Q: What does LDA give for CaICl (C2/m) (remark: doubtful: it includes the strain energy of another functional's geometry)?
A: The enthalpy of formation is -2.28 eV atom⁻¹.

Q: What does PBE0 give for Al2Bi5In4P (No. 156) (remark: doubtful)?
A: The calculated direct band gap is 0.208 eV.

Q: What does PBEsol give for Y2Ag2Ga (Cmmm)?
A: The frequency of the lowest Γ-point optical mode (negative values denote imaginary frequencies) is 61.23 cm-1.

Q: What does PBEsol give for La2TaNbO8 (Cm) (remark: doubtful)?
A: The hole conductivity effective mass (directional harmonic mean) is 2.383 mₑ.

Task: estimate the PBEsol result for NaLi3Sr2S4 (Cm) (remark: doubtful).
Answer: effective mass of electrons 0.67 mₑ

Task: estimate the r2SCAN result for B2Ba2O6Sr (No. 166).
Answer: enthalpy of formation -3.05 eV atom⁻¹

Task: estimate the PET-MAD-S 1.6 (machine-learned potential) result for Al2LaSi2 (No. 164).
Answer: volume 21.9 Å^3/atom

Task: estimate the SevenNet-0 (machine-learned potential) result for MgAl2GeN4 (Pm).
Answer: volume 11.4 Å^3/atom

Q: What does HSE06 give for wurtzite SeZn (No. 186)?
A: The calculated direct band gap is 2.472 eV.
In experiments on it, the band gap is 2.87 eV (at 15 K, by transmission spectroscopy, on a single crystal).

Task: estimate the PET-OMat-S (machine-learned potential) result for Fe2As2O7 (C2/m) (remark: doubtful: it relaxed to a cell whose proportions differ from the given one's by over 8%).
Answer: volume 12.8 Å^3/atom

Q: What does r²SCAN+D3(BJ)-ATM give for AsCuMgPY (No. 8)?
A: The ΔE_mix vs. P3m1 MgYCuP2 and P3m1 MgYCuAs2 is 3.585 meV atom⁻¹.

Q: What does PET-OMAD-S (machine-learned potential) give for BaCaMg (No. 129)?
A: The C44 is 12.37 GPa, the polycrystalline Poisson's ratio ν (Hill average) is 0.244, the longitudinal sound velocity vl (polycrystalline) is 3.055 km/s, the transverse wave speed cT in a polycrystalline solid is 1.777 km/s and the Debye temperature from elastic wave velocities is 172.4 K.

Q: What does r2SCAN give for FeInRh2 (No. 123) (at 3 GPa)?
A: The volume strain εV is -1.556 %.

Q: What does rev-vdW-DF2 give for MgGeO3 (P21/m)?
A: The density ρ is 3.931 g cm⁻³, the nearest-neighbor distance averaged over all atoms is 1.807 Å, the unit-cell edge length a is 5.581 Å, the b-axis lattice constant is 3.004 Å, the c-axis lattice parameter is 7.389 Å and the β angle of the conventional unit cell is 98.73 deg.
As measured, MgGeO3 (ilmenite, R-3) has a density of 4.97 g/cm³.

Q: What does optB88-vdW give for Cd4Po2SSe (No. 82) (remark: without LO-TO splitting)?
A: The maximum zone-center phonon frequency (no LO-TO splitting) is 240 cm-1.

Q: What does PET-MAD-S 1.6 (machine-learned potential) give for BaGaPt (No. 187)?
A: The C44 is 18.25 GPa, the polycrystalline Poisson's ratio ν (Hill average) is 0.345, the longitudinal sound velocity vl (polycrystalline) is 3.277 km/s, the transverse wave speed cT in a polycrystalline solid is 1.594 km/s and the Debye temperature from elastic wave velocities is 178.5 K.